Calculated properties

* ordered Sn0.5Si0.5C (space group P3m1, trigonal), P3m1 configuration, 25% heteroatomic pairs: PET-OMat-S (machine-learned potential) total-energy difference E − E(ordered P63mc) 15.91 meV/atom
* In2Al2N3Sb (space group P3m1), -1% biaxial strain in the (0001) plane: r2SCAN+D3(BJ) unit cell dimension a 3.179 angstrom, lattice parameter c 14.71 angstrom, theoretical density 5.772 g cm⁻³, average nearest-neighbour interatomic distance 2.065 angstrom, minimum first-shell coordination distance d_min of In 2.057 angstrom, longest In–X distance (X = first-shell neighbor) 2.234 angstrom
* α-MnS, under biaxial strain of -2.4% in the (001) plane: rev-vdW-DF2 (remark: not the ground state) magnetization M 2.1 μB per atom
* InSe (space group Pnnm), on the lattice of InS: DFT (PBEsol) average nearest-neighbour interatomic distance 2.590 angstrom, average distance from the Se site to its 3 nearest neighbors 2.653 angstrom
* FeCu2 (space group Fm-3m): PET-OMat-S (machine-learned potential) volume per atom 14 Å³ per atom
* Ga3AsSb2 (space group P3m1, trigonal), +2.4% uniaxial deformation along [1-100]: DFT (PBEsol) mean transverse strain ε_trans -0.578 %
* Cr6GaBi (space group P-6m2): SevenNet-0 (machine-learned potential) (remark: without LO-TO splitting) highest phonon wavenumber at q = 0 (without LO–TO splitting) 277 cm-1
* Cu2PbGeS4 (space group I-4): PET-MAD-S 1.6 (machine-learned potential) (remark: doubtful: the cell is unstable against strain in DFT) c11 74.05 GPa, c12 52.25 GPa, c13 55.73 GPa, c33 76.83 GPa, c44 -29.10 GPa
* Nb5N6 (space group P6_3/mcm, hexagonal), under biaxial strain of -0.5% in the (10-10) plane: DFT (PBE) lattice parameter c 10.35 angstrom, theoretical density 7.457 g cm⁻³, average nearest-neighbour interatomic distance 2.148 angstrom, minimum first-shell coordination distance d_min of N 2.136 angstrom, longest N–X distance (X = first-shell neighbor) 2.199 angstrom, lattice strain Δd/d0 of the (10-10) planes 0.336 %; vs measured: unstrained Nb5N6 (P63/mcm): a = 5.193, c = 10.38 Å (diffraction)
* Ti8C5 (space group R-3m, rhombohedral), under biaxial strain of +1% in the (11-20) plane: DFT-LDA computed band gap 0.0 eV
* ordered In0.25Sc0.5Ga0.25N (space group I-4m2, tetragonal): DFT (PBE) unit cell dimension a 4.569 angstrom, lattice parameter c 8.842 angstrom, theoretical density 5.946 g cm⁻³, average nearest-neighbour interatomic distance 2.182 angstrom
* ordered Al2BiAs0.5Sb0.5 (space group P-42m, tetragonal): PET-OMAD-S (machine-learned potential) lowest optical phonon frequency at Γ (imaginary shown as negative) 43.34 cm-1